Computed values

Formula; Space group; Functional; Volume [Å³ per atom]; experiment
bcc K; -; optB88-vdW; 62; volume = 71.77 Å³/atom (66 K, diffraction)
Mg₅Al₃ intermetallic; Amm2; DFT-PBE; 20; -
α-cristobalite-like CO2; P41212; DFT-PBEsol; 8; CO2 (Pa-3): volume = 14.82 Å³/atom (150 K, diffraction)
PbO-type FeTe; -; PBE+D3(BJ); 20; FeTe (P63/mmc): volume = 17.67 Å³/atom (diffraction)
β-AlH₃; -; PBE+D3; 11; AlH3 (Pnnm): volume = 9.52 Å³/atom (293 K, diffraction)
vanadium tin sulfide VSnS₄; P2/m; DFT (LDA); 19; -
AuGaAl; F-43m; DFT-PBE; 19; -
FeSb; P63/mmc; CHGNet 0.3.0 (machine-learned potential); 18; -
TiSi2-type TiGe₂; -; MACE-MPA-0 (machine-learned potential); 16; volume = 15.97 Å³/atom (diffraction)
B2 MgAg; -; DFT (r2SCAN); 18; volume = 18.00 Å³/atom (diffraction)
coloradoite (HgTe); -; DFT-PBEsol; 34; volume = 33.70 Å³/atom (diffraction)
cobalt iridium nickel silicide CoIr₂Ni₅Si₈; Pm; DFT (r2SCAN); 13; -